HSE06 ΔSCF on r2SCAN geometries run on β-Ga2O3 (C2/m), F on O's site next to a vacancy of O, charge +1, on the O site with 3 Ga at 1.84 to 1.94 Å, atom: O with 4 Ga at 1.89 to 2.06 Å, 2.6 Å from the defect (remark: such values missed their lab check) finished: O 1s binding energy shift with respect to the corresponding site in the pristine bulk = 0.58 eV, O 1s core-level binding energy shift relative to the average over O sites in the perfect crystal = 0.68 eV
r²SCAN run on Cu (Fm-3m), H trapped at a vacancy, vacancies in equilibrium, under 1 bar of H2, if no compound forms (remark: not checked against measurements) finished: log₁₀ ceq (dissolved H atoms per host atom, T = 100 °C) = -19.8, log₁₀ ceq (dissolved H atoms per host atom, T = 400 °C) = -12.1, log₁₀ ceq (dissolved H atoms per host atom, T = 800 °C) = -8.5
r2SCAN+rVV10 run on methylated amorphous SiO2 (a model of SiOCH), with 2.8 Si-CH3 and 1.4 OH per nm², reaction O-H* + hexyne → O-(hexyne·H)* (hexyne = 3-hexyne), 1.45 nm² cell (remark: not checked against measurements; one patch of a glass that a learned potential made; the slab may have a lower form) finished: adsorbed-product state energy with respect to the isolated reactants = -1.65 eV
LAK on r2SCAN geometries run on amorphous In-Ga-Zn oxide (In:Ga:Zn = 5:1:6), metal with a share of the trapped electrons at interstitial H (charge -1; with two electrons trapped on metals) (remark: such values missed their lab check, which had only other elements; a learned potential made the glass; most sites may ionize in a larger cell; some sites aren't minima in HSE06; most sites include a lasting rearrangement of the glass; most sites are probably less stable than at charge +1) finished: average absolute ¹¹⁵In quadrupole coupling constant C_Q over 17 sites occupied by In = 315 MHz, magnitude of the ¹¹⁵In NQCC C_Q, lowest of 17 In-occupied sites = 163 MHz, max abs(C_Q) for ¹¹⁵In over 17 sites where that atom is In = 416 MHz, spread (1 s.d.) in the absolute value of the nuclear quadrupole coupling constant C_Q of ¹¹⁵In among 17 sites where the atom is indium = 61 MHz, 9-site mean of the magnitude of C_Q = eQV_zz/h for In-115 bound to 3 O = 332 MHz, 8-site mean of the magnitude of C_Q = eQV_zz/h for In-115 bound to 4 O = 296 MHz
RPBE//r2SCAN+rVV10 run on fluorinated MgO(111), with 13.1 bridging F per nm², after replacing 3.3 O per nm² by 2 F each, removal of one surface atom as MgF2(g), 0.92 nm² cell (remark: not checked against measurements; a rebuilt layer, which a real surface needn't reach; an upper bound) finished: removal energy at the easiest site found, with any ligands taken from the surface = 3.30 eV
LDA on r2SCAN+rVV10 geometries run on t-ZrO2 (101) slab in vacuum (P42/nmc, 5 cation layers), ε∥ = -3% (biaxial), both faces clean, (hkl) in the 3.6 × 3.6 × 5.2 Å setting (remark: not checked against measurements) finished: surface energy (mean of both faces, relative to the equally strained crystal) = 1.08 J m⁻², E_rel (ref. bulk m-phase, P21/c, at zero strain) = 383.8 meV per cation, total energy of the uncleaved crystal at matching strain relative to that of undeformed monoclinic bulk (space group P21/c) = 94.9 meV per cation, absolute electrostatic potential energy difference between the vacuum regions on either side of the slab = 0.01 eV
transition-state theory on CCSD(T)//PBE0-D3(BJ) run on gas-phase reaction GaH2(nPr) → GaH + C3H8 (remark: not checked against measurements) finished: common logarithm of the unimolecular rate coefficient in the high-pressure limit (s⁻¹), 200 °C = -11.8, common logarithm of the unimolecular rate coefficient in the high-pressure limit (s⁻¹), 300 °C = -7.4, common logarithm of the unimolecular rate coefficient in the high-pressure limit (s⁻¹), 400 °C = -4.4
r²SCAN run on InGaZnO4 with an amorphous structure, In atom (with a share of the trapped electrons; neighbours O at 2.19 and 2.36 Å; nearest metal Zn at 3.13 Å; 3.46 Å from the defect) at interstitial H (charge -1; as a hydroxyl; nearest metals Zn at 2.4 Å, Ga at 2.7 Å, In at 2.8 Å, In at 2.9 Å and Zn at 3.3 Å) (remark: not checked against measurements; a learned potential made the glass; metals trap two of the electrons, and in HSE06 such forms are almost never as stable as charge +1; includes a lasting rearrangement of the glass; without the cell's charged background, about 0.2 eV higher per unit of positive charge; with the core hole its sign may differ) finished: In 1s binding energy shift without final-state effects, relative to the In average in the defect-free film = 0.25 eV, initial-state contribution to the In 1s binding energy shift, referenced to the same atom with no defect present = 0.64 eV
rev-vdW-DF2 run on fluorite-type Al2Pt (Fm-3m) finished: formation enthalpy = -0.90 eV per atom; vs experimental value: formation enthalpy -252 kJ/mol (quoted from the de Boer and Pretorius compilations)
r²SCAN run on wz-AlN with a cation-site In concentration of 8.33%, (0001) film with εxx = εyy = -1% in the film plane, one Al44In4N48 SQS supercell, all dipoles reversed together via the layered hexagonal structure (remark: not checked against measurements) finished: switching barrier Eb = 555.5 meV per formula unit, reaction energy of polarization switching, E_final − E_initial, without dopant rearrangement = 0.1 meV per formula unit, half the switched polarization along c = 136.9 μC/cm2
LC-ωPBE-D3(BJ)/SMD//B3LYP-D4 run on aqueous cleavage of the Si-As bond of SiH2(OH)-AsH2 (a cluster model of arsenic-doped silicon) by OH⁻, explicit solvation by 3 further H2O, 1 mol dm⁻³ etchant, by an associative mechanism (remark: this method missed its lab check) finished: relative Gibbs energy of the pre-reactive complex (25 °C, separated reactants as zero) = -8.7 kJ mol⁻¹, relative Gibbs energy of TS1 (Si-O bond forming and H transfer, 25 °C, separated reactants taken as zero) = 45.6 kJ mol⁻¹, Gibbs free energy at 25 °C of adduct intermediate Int1 referenced to the infinitely separated reactants = 7.8 kJ mol⁻¹, G(INT2) − G(separated reactants) at 25 °C (bond broken, new group on the center) = -26.3 kJ mol⁻¹, ΔG(separated reactants → H-transfer TS3) at 25 °C = -8.5 kJ mol⁻¹, Gibbs free energy of the product complex relative to the separated reactants at 25 °C = -65.6 kJ mol⁻¹
ωB97M-V/C-PCM//B3LYP-D4 run on aqueous cleavage of the Si-O bond of Si(OH)3-OAl(OH)3⁻ (a cluster model of a silicate of Al) by acid hydrolysis with H3O⁺, explicit solvation by 3 further H2O, 1 mol dm⁻³ etchant, by an associative mechanism (remark: this method missed its lab check; in ωB97M-V/SMD it lies below a neighboring minimum, so is no barrier from that side; includes the metal's uptake of water; the metal may hold too few waters; forms with a further bridge, which can be much lower, were left out) finished: relative Gibbs energy of TS1 (Si-O bond forming and H transfer, 25 °C, separated reactants taken as zero) = 24.1 kJ mol⁻¹, TS3 free energy vs. free reactants (H transfer with Si-O bond rupture, 25 °C) = 34.2 kJ mol⁻¹
CCSD(T) with measured sublimation enthalpies run on net process consuming one RuO4(g) and 4/5 Si2H6(g) and releasing 8/5 SiO(g) and 12/5 H2O(g) per atom of solid Ru deposited finished: 298 K reaction enthalpy = -6.10 eV
RPBE + a wind-force scattering model run on Al3Ni2 (P-3m1), migration of a lattice Ni atom into a neighboring V_Ni site, migration path of 4.15 Å, initial-to-final site vector (0.33, 0.67, 0.71) in crystal coordinates (remark: the same calculation in r2SCAN missed its lab check; its sign is often wrong in transition metals; the jump passes through an intermediate minimum) finished: electron-wind coefficient K = Z*_wind ρ for current along the jump (negative for a push along the electron flow) = -282 micro-ohm cm
r2SCAN ΔSCF on HSE06 geometries run on Si4O5N2 on Si(001), Si atom (bonded to 1 O at 1.64 Å, 2 N at 1.77 to 1.79 Å and 1 Si at 2.56 Å; 1.4 Å from the defect's centre; 2.0 Å into the amorphous Si4O5N2 from the interface) at an O vacancy (charge 0; 2.7 Å into the amorphous Si4O5N2 from the interface) in a stack (remark: atoms' shifts narrowly missed their lab check; one small model of the interface; the frozen core made Si's shifts 12% too large in test molecules; includes this model's interface dipole) finished: ΔEB(Si 2p) referenced to the mean EB inside the Si without the defect = 2.98 eV
optB88-vdW//rev-vdW-DF2 run on CH2CO* → CH2C* + O* on Rh(111) (remark: not checked against measurements) finished: surface reaction energy ΔE, each adsorbate in its own cell = -0.26 eV
TASK on r2SCAN geometries run on F-43m SiGe with [Bi_Ge] = 1.5×10²¹ cm⁻³ (6.25% of Ge sites), ordered alloy, periodically repeated neutral dopants, lattice constants fixed at the undoped r2SCAN values, no SOC (remark: the same calculation in HSE06 missed its lab check) finished: computed doping-induced band gap change between the host-like band edges = -0.173 eV
rev-vdW-DF2 run on 3-layer stack of BN in Ab Ba Ab stacking, stacking order: bottom → top, anions: uppercase (remark: not checked against measurements) finished: valence band maximum with respect to the top-surface vacuum level = -6.025 eV, vacuum-aligned CBM (top-side vacuum reference) = -1.718 eV
detailed balance with unit sticking on rev-vdW-DF2 run on Ti(N(CH3)2)2Cl2 adsorbed on Si-terminated C54-TiSi2(111) (remark: this method missed its lab check on binding energies) finished: log10(k_des/s⁻¹) at 200 °C = 3.9, log10(k_des/s⁻¹) at 300 °C = 6.9, log10(k_des/s⁻¹) at 400 °C = 8.9
rev-vdW-DF2 run on C2H5(a) → CH3(a) + CH2(a), IrAl(110), Al/Ir termination finished: r‡(C–C), breaking bond = 1.93 Å, ν_imag of the transition state (magnitude, slab frozen) = 544 cm⁻¹, net adsorbate charge at the transition state from Bader analysis = -0.39 e, E_ZPE(TS) − E_ZPE(IS) = -0.09 eV
r2SCAN-D4//ωB97X-D3(BJ) run on gaseous FeF2(CO)2, name: dicarbonyldifluoroiron (remark: not checked against measurements; a ground state's spin is unsure) finished: adiabatic ionisation potential (AIP) = 9.01 eV, AEA = 2.51 eV, E(neutral) − E(anion) at the anion's equilibrium geometry = 2.88 eV
r2SCAN+rVV10 run on F-terminated bixbyite In2O3(111) (3.4 F nm⁻²), ligand transfer F* + SOCl2 → Cl* + SOFCl, which hands Cl to a top In atom (originally bonded to 3 O and 3 F), 1.78 nm^2 surface supercell (remark: not checked against measurements; the product has a lower form) finished: reaction energy from the separated reactants to the separated products = 1.01 eV, desorption energy (E_des) of the gas-phase product = 0.81 eV
ωB97M-V/SMD//B3LYP-D4 run on third transition state in the aqueous cleavage of the Al-O bond of Al(OH)2(H2O)-OSi(OH)3 (a cluster model of a silicate of Al) by acetic acid, 3 further explicit waters, etchant at 1 mol/L, a path on which the metal first binds the new group; at this point: Al-O breaks finished: Wiberg bond index of the Al–O bond to the leaving group = 0.08, IAO atomic charge at the Al centre = 1.55 e, IAO partial charge of the leaving oxygen atom = -0.90 e
rev-vdW-DF2//r2SCAN+rVV10 run on Br adsorbed on clean Mo(110), coverage 14.3 nm⁻², reaction HBr(g) → Br(surface) + 1/2 H2(g), 0.84 nm^2 surface supercell (remark: r2SCAN+rVV10 missed its lab check; a rebuilt layer, which a real surface needn't reach) finished: coverage-averaged reaction energy, 0 → this coverage = -1.19 eV
r2SCAN-D4//ωB97X-D3(BJ) run on ReS3 → ReS2 + S (gas phase) (remark: not checked against measurements) finished: bond dissociation energy at 0 K = 5.15 eV
harmonic transition-state theory on rev-vdW-DF2 run on the reaction Mo(cyclo[CCHCHCHCHCH])* → Mo* + cyclo[CCHCHCHCHCH]* on Si-terminated Mo3Si(110) (remark: this method missed its lab check on barriers; no saddle was found on the path) finished: log10 k_fwd (s⁻¹) at 200 °C = -2.1, log10 k_fwd (s⁻¹) at 300 °C = 0.9, log10 k_fwd (s⁻¹) at 400 °C = 3.1, 300 °C reverse rate constant per site at unit coverages, log10(k/s⁻¹) = 12.9
HSE06-D3//r2SCAN+rVV10 run on MeOH adsorbed on Si(110), with one H on each top Si atom, non-dissociative adsorption, θ = 0.80 nm⁻² (remark: not checked against measurements) finished: adsorption energy E_ads (negative = exothermic) = -0.21 eV
PBE0-D3(BJ)/SMD//B3LYP-D4 run on process HCl + Ga(OH)2(SbH2)(H2O) → GaCl(OH)2(H2O) + SbH3 in the aqueous phase, solutes in molecular (undissociated) form, 1 M in pure water, implicit solvation only (remark: checked against only a few measurements) finished: change in Gibbs energy on reaction at 25 °C = -57.5 kJ mol⁻¹
r2SCAN + Landauer transport run on bcc Mo(110) / Al2Mo-terminated R-3c Al5Mo(0001) junction, ordered bottom → top, 15:5 lateral supercell, strained ≤2.7%, close-packed directions in parallel (remark: this method missed its lab check on sharp joins of pure metals; an idealized interface) finished: Sharvin-corrected specific resistance = 3.11 fΩ m², ⟨R⟩ for electrons impinging from the bottom Mo lead = 82.0 %, average reflection probability of electrons arriving from the overlying Al5Mo = 46.9 %, G/A (Landauer) = 0.2076 ×10¹⁵ S/m²
HSE run on w-AlN, B(Al)–Li(Al), charge-state-specific ground-state geometry (remark: not checked against measurements) finished: (-1/-2) charge transition level above the VBM at -1.5% hydrostatic volume change = 2.045 eV, (-1/-2) charge transition level above the VBM at +1.5% hydrostatic volume change = 2.054 eV, (-1/-2) charge transition level above the VBM at -2% biaxial strain in the (001) plane = 2.269 eV, (-1/-2) charge transition level above the VBM at +2% biaxial strain in the (001) plane = 1.820 eV, CTL (-1/-2) from the valence band edge at -1% strain, [100] uniaxial loading, most favourable orientation = 2.094 eV, CTL (-1/-2) from the valence band edge at +1% strain, [100] uniaxial loading, most favourable orientation = 2.006 eV
PBE0-D3(BJ) run on gaseous ReI3 finished: dipole moment of the molecule, μ = 0.52 D, energy of the highest-lying occupied molecular orbital = -6.48 eV, computed HOMO-LUMO energy gap = 2.55 eV, E_ZPVE = 4.4 kJ mol⁻¹, S°(298 K) = 412 J/(mol K), harmonic wavenumber of the strongest infrared band = 234 cm⁻¹
HSE06 on r2SCAN+rVV10 geometries run on La_Hf at the 180° domain wall on (100) in polar orthorhombic Hf0.5Zr0.5O2 (space group Pca2_1), with the tetragonal pattern reversed and the polar layers in register, cations ordered in planes that alternate along c, charge -1, defect at (0, 0, 0) of the non-polar parent's cell, one defect per 51 Å² of wall, wall moving with oxygen crossing the cation plane (remark: not checked against measurements; the wall slides freely from some places; uncorrected for its images' field, which can attract the wall) finished: overall migration barrier of the domain wall past the defect in the easier direction = 0.488 eV, overall DW propagation barrier across the defect site (harder direction) = 0.555 eV